DFT results

Task: estimate the PBE result for IrCo3 (space group P-6m2).
Answer: density of states within about 0.4 eV of the Fermi level 1.133 states/eV per atom, spin polarisation near the Fermi level -18.70 % and largest spin moment on one atom 1.666 μB

Task: estimate the PBEsol result for the 6R-calcium disilicide(11$\bar{2}$0) surface (space group R$\bar{3}$m) (3.9 Å film).
Answer: density of states within about 0.2 eV of the Fermi level 0.471 states/eV per atom

Q: What does PBE+D3(BJ) give for a freestanding sheet of beta-gallium(II) sulfide (space group P6$_{3}$/mmc) (1 layer)?
A: The cleavage energy is 0.29 J/m2.

Task: estimate the SevenNet-0+D3(BJ) (machine-learned potential) result for monoclinic TiSc$_{2}$SiO$_{7}$ (space group Cm) (remark: without LO-TO splitting).
Answer: highest zone-center phonon frequency 966 cm-1

Q: What does HSE06@PBE give for the (11-20) surface of wurtzite GaP (space group P63mc) (3.8 Å film)?
A: The electron affinity is 3.54 eV.
In experiments on GaP (F-43m), the electron affinity is 4 eV (300 K).

Task: estimate the PBEsol result for the (110) surface of anatase TiO2 (space group I41/amd) (5.3 Å film).
Answer: ionization energy 7.27 eV
Experiment gives TiO2 (anatase, I41/amd) an ionisation energy of 7.3 eV (valence band maximum relative to vacuum).

Task: estimate the PET-OMAD-S (machine-learned potential) result for a neutral Sc-on-Cu antisite in ScCu2InO4 (space group P-3m1) (under -1% of biaxial strain in the (0001) plane, 32-atom cell, from the pure elements).
Answer: formation energy -1.84 eV

Task: estimate the PBE result for a substitutional vanadium impurity at the Mo site in tetragonal MoWO$_{6}$ (space group P4mm) (1 in 4).
Answer: lattice constant a 5.289 Å, lattice constant c 4.135 Å, mean distance from the doped site to its 5 nearest neighbours 1.827 Å and change in volume per atom -0.226 %

Q: What does PBEsol give for the trigonal Ga$_{2}$AlN$_{3}$(10$\bar{1}$0) surface (space group P$\bar{3}$m1) (5.2 Å film)?
A: The work function is 5.23 eV.

Q: What does PBE give for a Cu$_{Li}$ center in cubic Pd$_{7}$Li (space group Fm$\bar{3}$m) (1 in 4) (remark: doubtful: it includes the strain energy of another functional's geometry)?
A: The substitution energy is 1.18 eV.

Task: estimate the PBE result for a Si$_{Ga}$ center in alpha-gallium oxide (1 in 16).
Answer: substitution energy -0.29 eV

Q: What does r2SCAN give for an Al$_{i}$[0] center in monoclinic AlIn$_{4}$As$_{2}$Sb$_{3}$ (space group Cm) (30-atom cell)?
A: The calculated gap between filled and empty levels is 0.000 eV.

Q: What does PBEsol+D3 give for the (001) surface of orthorhombic Cs$_{2}$O (cesium oxide) (space group Pnnm) (4.2 Å film)?
A: The surface energy is 0.31 J/m2.

Task: estimate the PBE result for a freestanding sheet of Ga$_{3}$In$_{3}$Se$_{2}$STe$_{3}$ (remark: doubtful).
Answer: ionization energy 4.75 eV

Q: What does MACE-MPA-0 (machine-learned potential) give for a V$_{Ge}$[0] center (site 1 of 3) in monoclinic Ge$_{3}$Si$_{3}$N$_{8}$ (space group Pm) (28-atom cell, from the pure elements)?
A: The formation energy is 8.86 eV.

Q: What does PBEsol give for ErPt5 (space group Cmmm)?
A: The density of states within about 0.4 eV of the Fermi level is 1.435 states/eV per atom, the spin polarisation near the Fermi level is -54.84 % and the largest spin moment on one atom is 2.536 μB.

Q: What does HSE06@PBE give for a sheet of claudetite (As2O3) (space group P21/c) (2 layers)?
A: The ionization energy is 6.86 eV.

Task: estimate the LDA result for YInTe2Cl2 (space group Pc) (remark: doubtful: it includes the strain energy of another functional's geometry).
Answer: formation energy -1.34 eV/atom

Task: estimate the rev-vdW-DF2 result for a freestanding sheet of tetragonal FeSe (iron selenide) (space group P4/nmm) (3 layers) (remark: doubtful).
Answer: work function 4.58 eV
When FeSe (P4/nmm) is measured, the work function is 5.05 eV (on the (001) face, by laser photoemission, on a cleaved crystal).

Q: What does WC give for tetragonal VTiO$_{4}$ (space group P$\bar{4}$2$_{1}$m)?
A: The net magnetic moment is 0.17 μB/atom.

Q: What does RPBE give for a Hg$_{Sb}$ center in rhombohedral ScGeSbTe$_{4}$ (space group R3m) (1 in 4) (remark: doubtful: it includes the strain energy of another functional's geometry)?
A: The substitution energy is 0.18 eV.

Task: estimate the PET-OMat-S (machine-learned potential) result for rhombohedral AlIn$_{4}$P$_{3}$As$_{2}$ (space group R3m).
Answer: lowest optical phonon at the zone centre (negative if imaginary) 34.08 cm⁻¹

Task: estimate the PBE result for sinoite (disilicon dinitride oxide).
Answer: volume 12.2 Å³/atom
In the lab, it shows a volume of 11.70 Å³/atom (diffraction).

Task: estimate the PBE+D3(BJ) result for the indium antimonide-I(110) surface (18.8 Å film).
Answer: electron affinity 4.24 eV
Experiment gives the (110) surface of InSb (F-43m) an electron affinity of 4.59 eV (single crystal, (110) face, photoelectric threshold minus gap).

Task: estimate the PBE+D3(BJ) result for a freestanding sheet of monoclinic Bi$_{4}$Sb$_{2}$Te$_{9}$ (space group Cm) (1 layer).
Answer: calculated smallest direct gap 1.124 eV

Q: What does PBEsol give for tetragonal NiCoMn$_{2}$ (space group P4/mmm)?
A: The elastic constant C12 is 166.7 GPa, the elastic constant C13 is 134.2 GPa, the elastic constant C33 is 261.7 GPa, the elastic constant C44 is 114.9 GPa, the largest spin moment on one atom is 3.174 μB and the Poisson's ratio (Hill average) is 0.294.

Q: What does PBE give for a neutral Al vacancy (site 2 of 4) in WPt6Al6 (space group Cm) (26-atom cell, from the pure elements) (remark: doubtful: it includes the strain energy of another functional's geometry)?
A: The formation energy is 2.38 eV.

Task: estimate the PBEsol result for the (100) surface of orthorhombic HfZrO$_{4}$ (HZO) (space group Pmmn) (5.4 Å film).
Answer: surface energy 1.83 J/m2

Q: What does revPBE give for the (001) surface of PtS2 (space group Pnnm) (5.5 Å film)?
A: The surface energy is 0.31 J/m2.

Q: What does PBE+D3(BJ) give for rhombohedral ZnMgGe$_{2}$O$_{6}$ (space group R3)?
A: The calculated widest gap near the Fermi level is 3.031 eV and the calculated gap between filled and empty levels is 3.031 eV.

Task: estimate the PBE result for a (111) slab of PdNi$_{3}$ (about 8 Å thick, with Co for the outermost Ni).
Answer: mean distance to the nearest neighbour 2.486 Å, height between the outermost atoms 6.534 Å and distance from a replaced site to the nearest atom of the rest of the film 2.455 Å

Task: estimate the WC result for Pd substituting for Au (site 1 of 2) in Au3Cu (space group P4/mmm) (under +1.5% of biaxial strain in the (001) plane, 1 in 24).
Answer: density of states within about 0.4 eV of the Fermi level 0.292 states/eV per atom